compound  symmetry  case  functional  volume [Å³/atom]  expt.
In6GaSbAs6  R3m  at 0.5 GPa  MACE-MPA-0 (machine-learned potential)  29.4  -
H-LaBO3  -  -1% [001] uniaxial strain  PET-MAD-S 1.6 (machine-learned potential)  12.7  unstrained LaBO3 (P21/m): volume = 12.86 Å³/atom (diffraction)
pyrochlore Hf2Y2O7  Fd-3m  -2% [001] uniaxial strain  SevenNet-0 (machine-learned potential)  13.1  -
WC-type MoP  -  biaxial ε∥ = -2%, (0001) plane  revPBE  14.3  unstrained MoP (P-6m2): volume = 14.35 Å³/atom (diffraction)
HfTiCN  R3m  -1.5% [0001] uniaxial strain  PBE  10.9  -
Sn3HfO8  P2/m  -  MACE-MPA-0 (machine-learned potential)  12.6  -
Pt2NCl  P-4m2  biaxial ε∥ = -0.8%, (001) plane  PBEsol  14.9  -
ferroelectric CsH2PO4  -  -  PET-OMat-S (machine-learned potential)  15.6  volume = 14.64 Å³/atom (diffraction)
SnTiBa2O6  Fm-3m  external pressure of 6 GPa  rigid-ion Morse (force field)  12.9  -
Zr4HfC2O3  R-3m  -  PBE  12.6  -
NiSi  Pmmn  -  PBEsol  11.4  NiSi (Pnma): volume = 12.15 Å³/atom (diffraction)
Na6CTe  P-6m2  -  PBEsol  25.0  -
A15 GaMo3  -  external pressure of 4.5 GPa  PBEsol  14.6  GaMo3 (Pm-3n) at ambient pressure: volume = 15.05 Å³/atom (45 K, diffraction)
TiO2-II  -  -  GFN1-xTB (tight binding)  9.2  TiO2 (P42/mnm): volume = 10.41 Å³/atom (diffraction)
Cd3ZnS4  Cm  -2.4% uniaxial strain along [100]  Stillinger-Weber (force field)  23.2  -
ordered In0.75Al0.25N  P-43m  -  PET-MAD-S 1.6 (machine-learned potential)  14.1  -